DFT results

formula, symmetry, case, functional, remark, volume per atom [Å³/atom], measured
Heusler AlCu2Ti, -, -, DFT (LDA), -, 12.8, volume 13.66 Å³/atom (diffraction)
Ta2NbN3, R32, +2.4% biaxial strain in the (0001) plane, MACE-MPA-0 (machine-learned potential), -, 11.3, -
AgAuSn, "I4/mmm, #139", -, PET-OMAD-S (machine-learned potential), -, 19.7, -
AsGa, -, -, DFT-PBEsol, -, 22.7, volume 22.59 Å³/atom (diffraction)
TiCuIrAl, F-43m, -, DFT (LDA), -, 13.4, -
MoP, P-6m2, -, AM05, -, 14.0, volume 14.35 Å³/atom (diffraction)
MgMoN2, P63/mmc, at 8 GPa, DFT-PBEsol, -, 9.3, "MgMoN2 (P63/mmc) at ambient pressure: volume 9.68 Å³/atom (298 K, diffraction)"
beta1-Cu3Al, Fm-3m, -, MACE-MPA-0 (machine-learned potential), -, 12.5, -
α-Sn, -, pressurized to 1.5 GPa, GFN1-xTB (tight binding), -, 33.6, Sn (Fd-3m) at ambient pressure: volume 34.19 Å³/atom (diffraction)
rock-salt SrSe, Fm-3m, -, r2SCAN+D3(BJ), -, 30.4, volume 30.23 Å³/atom (diffraction)
AgMo, "P4/nmm, #129", -, DFT-PBEsol, -, 16.2, -
delafossite CuAlO2, R-3m, -, rigid-ion Morse (force field), -, 9.8, volume 10.04 Å³/atom (diffraction)
Ta2Si, I4/mcm, -, DFT-PBE, -, 16.2, -
tetragonal BaO2, I4/mmm, -2.4% biaxial strain in the (001) plane, DFT-PBE, -, 16.7, unstrained BaO2 (I4/mmm): volume 16.52 Å³/atom (diffraction)
ordered Mg0.25Zn0.75Te, "P-43m, #215", -, PET-OMAD-S (machine-learned potential), -, 29.3, -
wurtzite InN, P63mc, at 3 GPa, GFN1-xTB (tight binding), -, 16.8, InN (P63mc) at ambient pressure: volume 15.39 Å³/atom (diffraction)
3C-CSi, "F-43m, #216", -, vdW-DF-cx, -, 10.6, volume 10.35 Å³/atom (diffraction)
SiO2, Cc, -, MACE-MPA-0 (machine-learned potential), -, 15.8, volume 14.65 Å³/atom (diffraction)
TiAgCuAl, P4mm, -, EAM (force field), -, 16.1, -
purple plague (AuAl2), Fm-3m, at 2.5 GPa, EAM (force field), -, 19.2, AuAl2 (Fm-3m) at ambient pressure: volume 18.00 Å³/atom (diffraction)
scheelite-type AgO4Re, -, -, CHGNet 0.3.0 (machine-learned potential), doubtful: it relaxed to a cell whose proportions differ from the given one's by over 8%, 15.7, "volume 14.18 Å³/atom (297 K, diffraction)"
MgO, -, -, PET-OMAD-S (machine-learned potential), -, 9.4, "volume 9.31 Å³/atom (296 K, diffraction)"
CuRu3, "P-6m2, #187", -, DFT-PBEsol, -, 13.0, -
B33 NiZr, "Cmcm, #63", -, DFT-PBE, -, 16.8, volume 16.65 Å³/atom (diffraction)